Mn substituting for Fe in FeCo2AlC in P2/m (1 in 6) was studied in GGA-PBEsol, where its energy of substitution equals 0.05 eV.
The (100) surface plane of Mg3Si2 in No. 96 (5.2-Å-thick slab) was studied in HSE12s, where its theoretical E_gap equals 0.00 eV.
The Ta_Sc defect in BaSc2S3 in No. 164 (substituted fraction x = 1/8) was studied in optB88-vdW, where its electronic DOS in a window of about ±0.4 eV centered on the Fermi energy equals 0.442 states/eV per atom.
Within GGA-PBEsol, ScGe2 in No. 63 is found to have a unit cell dimension a of 3.853 Å, a b of 14.64 Å, a length of lattice vector c of 3.779 Å, a ρ_calc of 5.928 g/cc, an average nearest-neighbour interatomic distance of 2.677 Å and a minimum nearest-neighbour distance of 2.566 Å.
Within LDA, the neutral Vac_Ru defect (next to 8 Al) in RuCoAl2 in No. 25 (24-atom host supercell, chemical potentials taken from the elemental phases) (remark: doubtful: it includes the strain energy of another functional's geometry) is found to have an E_form of 1.50 eV.
The (100) surface plane of SrSbO2Cl in No. 63 (8.5-Å-thick slab) was studied in r²SCAN, where its γ_surf equals 0.86 J/m².
Measurements on HoVO4 (I41/amd) find a volume of 12.98 Å³/atom (diffraction). zircon-type HoVO4 was studied in PET-OMat-S+D3(BJ) (machine-learned potential), where its volume per atom equals 13.4 Å³ per atom.
NbNi2Zn3 in P4/mmm was studied in GGA-PBEsol (remark: without LO-TO splitting), where its ω_max(Γ) equals 253 1/cm.